DFT (PBE) gives substitutional nitrogen on the oxygen site (site 4 of 4) in V2NbTaO10 (#75) (sublattice concentration 1/20) a calculated width of the largest electronic gap close to EF of 0.798 eV and a calculated E_LUMO − E_HOMO of 0.000 eV.
HSE06@PBE predicts that a neutral N vacancy (site 1 of 4) in alpha-Si3N4 (P31c) (28-atom cell) has a calculated width of the largest electronic gap close to EF of 1.911 eV, a calculated E_LUMO − E_HOMO of 1.208 eV, a total spin magnetic moment of the cell of 1 μ_B and a largest atomic spin magnetic moment of 0.208 μ_B. Experimentally, undoped Si3N4 (P31c) has an optical gap of 5.6 eV (powder, diffuse reflectance edge).
DFT (PBE) predicts that a neutral Ga vacancy (site 1 of 2) in Ga2Al3As5 (P1) (30-atom cell) has a calculated width of the largest electronic gap close to EF of 0.565 eV and a calculated E_LUMO − E_HOMO of 0.000 eV.
DFT (PBEsol) predicts that substitutional chlorine on the oxygen site (4-fold site) in SnSrO3 (#74) (doped with 8.33% chlorine) has a calculated width of the largest electronic gap close to EF of 1.093 eV and a calculated E_LUMO − E_HOMO of 0.000 eV. Experimentally, undoped SnSrO3 (Pnma) has a band gap of 3.93 eV.
PBE0@PBE gives a neutral gallium-on-indium antisite in GaInN2 (#160) (28-atom host supercell) a calculated width of the largest electronic gap close to EF of 1.957 eV and a calculated E_LUMO − E_HOMO of 1.957 eV. Experiment gives In0.5Ga0.5N (alloy, wurtzite, P63mc) a band gap of 1.75 eV (film, 295 K, optical absorption).
PBE+D3(BJ) gives substitutional bromine on the tellurium site (site 2 of 3) in Ga2TeSe (#8) (sublattice concentration 1/9) a calculated width of the largest electronic gap close to EF of 0.768 eV and a calculated E_LUMO − E_HOMO of 0.000 eV. Experiment gives GaTe0.5Se0.5 (alloy, monoclinic, C2/m) a band gap of 1.8 eV (nanostructure, photoluminescence).
PBE+D3(BJ) gives substitutional phosphorus on the sulfur site in tungstenite (WS2) (#194) (+2% biaxial strain in the (0001) plane, 1/16 doping) a calculated width of the largest electronic gap close to EF of 0.438 eV and a calculated E_LUMO − E_HOMO of 0.000 eV. Experimentally, undoped WS2 (P63/mmc) has a band gap of 1.4 eV (indirect, bulk).
HSE03 gives NiO (R-3m) a calculated width of the largest electronic gap close to EF of 4.212 eV, a calculated E_LUMO − E_HOMO of 4.212 eV and a largest atomic spin magnetic moment of 1.639 μ_B. Measurements on it find a band gap of 4.0 eV (powder, O K-edge x-ray emission and absorption) and an ordered moment of 1.8 μB (NaCl type, rhombohedrally distorted, for Ni).
HSE06 hybrid DFT predicts that substitutional arsenic on the selenium site in Zn3SnMg2S3Se3 (#157) (sublattice concentration 1/9) (remark: doubtful: the step to a band edge, which was taken from another method's bands, may not hold here) has a calculated width of the largest electronic gap close to EF of 0.519 eV and a calculated E_LUMO − E_HOMO of 0.485 eV.
HSE06 hybrid DFT predicts that Ag2KSbS4 (#121) (remark: doubtful) has a calculated width of the largest electronic gap close to EF of 1.636 eV.
DFT (PBEsol) gives InGa5N6 (Pm) a calculated width of the largest electronic gap close to EF of 0.849 eV and a calculated E_LUMO − E_HOMO of 0.849 eV.
HSE06 hybrid DFT gives substitutional germanium on the gallium site in a sheet of GaS (sublattice concentration 1/18) a calculated width of the largest electronic gap close to EF of 2.045 eV, a calculated E_LUMO − E_HOMO of 0.483 eV, a total spin magnetic moment of the cell of 1 μ_B and a largest atomic spin magnetic moment of 0.191 μ_B.
DFT-LDA predicts that a neutral Ge vacancy (site 1 of 3) in Ge3Si3N8 (Pm) (28-atom cell) (remark: doubtful: the moment doesn't fit the electron count, so bands are partly filled on this k-mesh) has a calculated width of the largest electronic gap close to EF of 2.705 eV and a calculated E_LUMO − E_HOMO of 0.000 eV.
rSCAN gives substitutional antimony on the germanium site (site 3 of 3) in Ge3Si7 (#1) (sublattice concentration 1/9) (remark: doubtful: the k-points may have missed a band edge, or a crossing of bands) a calculated width of the largest electronic gap close to EF of 0.662 eV and a calculated E_LUMO − E_HOMO of 0.000 eV. As measured, Si0.7Ge0.3 (alloy, amorphous) has an optical gap of 1.5 eV (film, hydrogenated (a-SiGe:H), Tauc plot).
rSCAN predicts that BiCo4Zr4Sb3 (#215) has a calculated width of the largest electronic gap close to EF of 1.146 eV and a calculated E_LUMO − E_HOMO of 1.146 eV.
HSE06@PBE gives substitutional cadmium on the magnesium site (site 2 of 3) in Zn5Mg3O8 (#44) (sublattice concentration 1/6) a calculated width of the largest electronic gap close to EF of 2.927 eV and a calculated E_LUMO − E_HOMO of 2.927 eV.
PW91 gives substitutional zinc on the indium site (site 2 of 2) in Al2GaIn2As5 (#8) (sublattice concentration 1/6) a calculated width of the largest electronic gap close to EF of 0.241 eV and a calculated E_LUMO − E_HOMO of 0.000 eV.
HSE06@PBE gives Bi4Se3Te3 (#6) a calculated width of the largest electronic gap close to EF of 1.055 eV and a calculated E_LUMO − E_HOMO of 1.055 eV.
DFT (PBE) predicts that a neutral Cu vacancy (site 2 of 2) in Cu2AlGaS4 (I-4) (32-atom cell) (remark: doubtful: the moment doesn't fit the electron count, so bands are partly filled on this k-mesh) has a calculated width of the largest electronic gap close to EF of 1.363 eV and a calculated E_LUMO − E_HOMO of 0.000 eV.
optB86b-vdW predicts that LiF2H (#166) has a calculated width of the largest electronic gap close to EF of 8.096 eV and a calculated E_LUMO − E_HOMO of 8.096 eV.
DFT (PBEsol) predicts that substitutional arsenic on the oxygen site (site 4 of 4) in TiZr2HfO8 (#3) (doped with 4.17% arsenic) has a calculated width of the largest electronic gap close to EF of 1.286 eV and a calculated E_LUMO − E_HOMO of 0.663 eV.
HSE06@PBE gives InGaAl2Sb4 (Pm) a calculated width of the largest electronic gap close to EF of 0.784 eV and a calculated E_LUMO − E_HOMO of 0.784 eV.
PBE0 predicts that substitutional niobium on the zirconium site in monoclinic ZrO2 (doped with 25% niobium) has a calculated width of the largest electronic gap close to EF of 2.943 eV, a calculated E_LUMO − E_HOMO of 2.348 eV, a total spin magnetic moment of the cell of 1 μ_B and a largest atomic spin magnetic moment of 0.824 μ_B. As measured, undoped ZrO2 (P21/c) has a band gap of 5.5 eV.
LDA+U predicts that Li2NbBiO6 (R3) has a calculated width of the largest electronic gap close to EF of 2.107 eV and a calculated E_LUMO − E_HOMO of 1.421 eV.
HSE06@PBE predicts that α-B2O3 (#152) has a calculated width of the largest electronic gap close to EF of 8.523 eV and a calculated E_LUMO − E_HOMO of 8.523 eV. Experiment gives it a band gap of 9.0 eV (α, hexagonal).
HSE06@PBE gives substitutional nitrogen on the sulfur site in cubic ZrOS (sublattice concentration 1/8) a calculated width of the largest electronic gap close to EF of 1.919 eV, a calculated E_LUMO − E_HOMO of 1.348 eV, a total spin magnetic moment of the cell of 1 μ_B and a largest atomic spin magnetic moment of 0.231 μ_B.
DFT-LDA predicts that substitutional ruthenium on the gallium site in GaP (#156) (sublattice concentration 1/18) has a calculated width of the largest electronic gap close to EF of 0.239 eV and a calculated E_LUMO − E_HOMO of 0.000 eV. As measured, undoped GaP (F-43m) has a band gap of 2.27 eV.
HSE06@PBE predicts that β-Sn3N4 (#176) has a calculated width of the largest electronic gap close to EF of 1.313 eV and a calculated E_LUMO − E_HOMO of 1.313 eV. In the lab, Sn3N4 (Fd-3m) shows a band gap of 1.6 eV (powder, soft X-ray absorption and emission spectroscopy).
DFT (PBE) predicts that substitutional tantalum on the germanium site in Hf2GeSiO8 (#119) (sublattice concentration 1/4) has a calculated width of the largest electronic gap close to EF of 3.989 eV and a calculated E_LUMO − E_HOMO of 0.101 eV.
TPSS predicts that substitutional tin on the aluminum site (site 1 of 2) in Al2Hg3S6 (#146) (sublattice concentration 1/6) has a calculated width of the largest electronic gap close to EF of 0.646 eV and a calculated E_LUMO − E_HOMO of 0.108 eV.
DFT (PBEsol) predicts that substitutional nitrogen on the oxygen site in ZnMgO2 (#115) (sublattice concentration 1/16) has a calculated width of the largest electronic gap close to EF of 1.143 eV and a calculated E_LUMO − E_HOMO of 0.159 eV. Experiment gives Mg0.5Zn0.5O (alloy) a band gap of 4.5 eV (film, metastable solid solution).
PBE0@PBE gives substitutional gallium on the aluminum site in α-Al2O3 (#167) (sublattice concentration 1/16) a calculated width of the largest electronic gap close to EF of 8.425 eV and a calculated E_LUMO − E_HOMO of 8.425 eV. In the lab, undoped Al2O3 (α (corundum), R-3c) shows a band gap of 9.0 eV (approximate value).